First-principles data

Formula; Symmetry; experiment; Functional; Remark; B/G ratio; Longitudinal elastic wave velocity (v_l) [km s⁻¹]; v_t [km s⁻¹]; Debye sound velocity v_D [km s⁻¹]; T_Debye [K]; Theoretical minimum κ_L [W/m·K]
paracostibite (CoSbS); -; "Debye temperature = 426 K (orthorhombic Pbca, single crystal, calorimetric, heat capacity); CoSbS (phase not stated): longitudinal speed of sound = 5878 m/s (ultrasonic), transverse speed of sound = 3542 m/s (ultrasonic)"; r2SCAN; -; 1.33; 5.77; 3.53; 3.90; 453; 1.1
La4Rh2Ga; No. 9; -; r2SCAN; metallic, and in good metals electrons carry most of the heat; 2.81; 3.21; 1.58; 1.77; 175; 0.39
YAuIn; No. 189; -; r2SCAN; metallic, and in good metals electrons carry most of the heat; 2.07; 3.97; 2.15; 2.40; 252; 0.57
Ru3Rh5; No. 25; -; r2SCAN; metallic, and in good metals electrons carry most of the heat; 2.27; 6.21; 3.27; 3.66; 456; 1.2